Simulation summary

formula & space group & system & method & ΔH$_f$ [eV/atom] & observed \\
\hline
Mg$_2$SbSeI$_5$ & No. 8 & - & rev-vdW-DF2 & -0.80 & - \\
KHSO$_4$·H$_2$O & No. 1 & - & r²SCAN+rVV10 & -1.47 & - \\
Cs$_3$SnCl & No. 194 & - & PBE & -0.72 & - \\
LiRhZr$_2$S$_6$ & No. 148 & - & r2SCAN & -1.43 & - \\
zincblende CoO & - & - & PBE & -0.72 & CoO (Fm-3m): formation enthalpy = -237.9 kJ/mol \\
Ca$_2$PBr & No. 166 & - & r²SCAN+rVV10 & -1.81 & - \\
KNbWO$_6$ & No. 46 & - & r²SCAN+rVV10 & -2.62 & - \\
NbCI & No. 59 & - & r²SCAN+rVV10 & -0.31 & - \\
LiCu$_2$TaSe$_4$ & No. 111 & - & HSE06 & -0.83 & - \\
SnSe$_2$ & No. 227 & - & PBE & -0.33 & SnSe2 (P-3m1): formation enthalpy = -124.7 kJ/mol (298 K) \\
YbNi$_2$H$_6$ & No. 191 & - & r2SCAN & -0.37 & - \\
TiSrNa2Se4 & Fddd & - & PBE & -1.34 & - \\
Co4NiPt & P-6 & - & r2SCAN & -0.05 & - \\
Ni3Bi2Se2 & R-3m & - & r2SCAN & -0.15 & - \\
AgRuCl$_6$ & No. 148 & - & r2SCAN & -0.66 & - \\
Na$_3$BiO$_3$ & No. 148 & - & PBE & -1.34 & - \\
Pd2BrCl3 & P-1 & - & r²SCAN+rVV10 & -0.59 & - \\
Mg$_2$GeO$_4$ & No. 227 & - & r2SCAN & -2.58 & - \\
B4SeS3 & R-3m & - & r2SCAN & -0.40 & - \\
Mn2GeO6 & P-421m & - & r2SCAN & -1.94 & - \\
FeRe$_2$O$_6$ & No. 136 & - & r2SCAN & -1.62 & - \\
MgZr(PO$_4$)$_2$·4H$_2$O & No. 2 & - & r²SCAN+rVV10 & -2.05 & - \\
ThTe$_2$I$_2$ & No. 12 & - & r²SCAN+rVV10 & -1.17 & - \\
BaAg$_2$SiTe$_4$ & No. 121 & - & HSEsol & -0.64 & - \\
RbTlIn$_2$S$_4$ & No. 124 & - & r2SCAN & -0.91 & - \\
Hf$_4$Os$_3$Ir$_2$Sb$_4$ & No. 111 & no spin & PBE & -0.47 & - \\
ZnBe$_2$N$_2$ & No. 119 & - & BEEF-vdW & -0.61 & - \\
RbH$_2$PO$_4$ & No. 14 & - & r2SCAN & -1.46 & RbH2PO4 (I-42d): formation enthalpy = -1562.9 kJ/mol (298 K) \\
CuCd$_2$(PO$_4$)$_2$ & No. 2 & - & r2SCAN & -1.94 & - \\
LiScSn & P63/mmc & no spin & r2SCAN & -0.64 & - \\
Zr$_3$Mn$_2$ & No. 139 & no spin & r2SCAN & 0.14 & - \\
cubic Cs$_2$AgCrCl$_6$ & - & - & r²SCAN+rVV10 & -1.79 & - \\